Calculated properties

HSE06 hybrid DFT run on K2MgH4 in I4/mmm, tetragonal finished: atomic volume = 15.7 Å³ per atom; vs expt.: volume = 15.82 Å³/atom (diffraction)
r2SCAN+U run on KMn3O6 in Cmcm, orthorhombic finished: atomic volume = 14.2 Å³ per atom
r2SCAN meta-GGA run on Cs4MnS4 in P-1, triclinic finished: atomic volume = 36.0 Å³ per atom
r2SCAN meta-GGA run on CoBeB in Ima2, orthorhombic finished: atomic volume = 7.6 Å³ per atom
r2SCAN+D4 run on NO2 in P21/m finished: atomic volume = 13.3 Å³ per atom; vs expt.: NO2 (P21/c): volume = 13.54 Å³/atom (228 K, diffraction)
r2SCAN meta-GGA run on Ta2NbPN in Cmcm, orthorhombic finished: atomic volume = 13.7 Å³ per atom
r2SCAN meta-GGA run on YSn in Cmcm, orthorhombic finished: atomic volume = 27.5 Å³ per atom
DFT (PBE) run on Cs2Hg3Sn2 in P-43m, cubic finished: atomic volume = 44.0 Å³ per atom
r2SCAN meta-GGA run on Ba2BiF in P21/c, monoclinic finished: atomic volume = 35.9 Å³ per atom
r2SCAN meta-GGA run on CsTiVF6 in Imma finished: atomic volume = 16.3 Å³ per atom
DFT (PBE) run on CsBaSnSbTe2 in Cmcm, orthorhombic finished: atomic volume = 48.2 Å³ per atom
r2SCAN meta-GGA run on Sr2CoTaO6 in Fm-3m, cubic finished: atomic volume = 11.7 Å³ per atom
r2SCAN meta-GGA run on Li2AuF5 in P4/ncc, tetragonal finished: atomic volume = 14.2 Å³ per atom
r2SCAN meta-GGA run on CsMn4As3 in P4/mmm, tetragonal finished: atomic volume = 23.8 Å³ per atom
r2SCAN+rVV10 run on Ba2SbCl in Pnma, orthorhombic finished: atomic volume = 39.1 Å³ per atom
r2SCAN meta-GGA run on Ba2YBiO6 in C2/m, monoclinic finished: atomic volume = 15.9 Å³ per atom; vs expt.: Ba2YBiO6 (Fm-3m): volume = 15.73 Å³/atom (diffraction)
DFT (PBE) run on Sr2CoH5 in P4/nmm finished: atomic volume = 13.0 Å³ per atom
rev-vdW-DF2 run on KHCl2 in P63/mmc, hexagonal finished: atomic volume = 29.3 Å³ per atom
r2SCAN meta-GGA run on BaCr3O6 in C2/m finished: atomic volume = 13.7 Å³ per atom
r2SCAN meta-GGA run on CaAu5 in F-43m finished: atomic volume = 19.7 Å³ per atom
r2SCAN meta-GGA run on KAgTe2 in P4/nmm, tetragonal finished: atomic volume = 31.6 Å³ per atom
rev-vdW-DF2 run on Sn3Ge2As2Te5 in Cm, monoclinic finished: atomic volume = 28.8 Å³ per atom
DFT (PBE) run on K2NbVF6 in I4/m, tetragonal finished: atomic volume = 15.5 Å³ per atom
r2SCAN meta-GGA run on NaPb2Se3 in Immm, orthorhombic finished: atomic volume = 27.3 Å³ per atom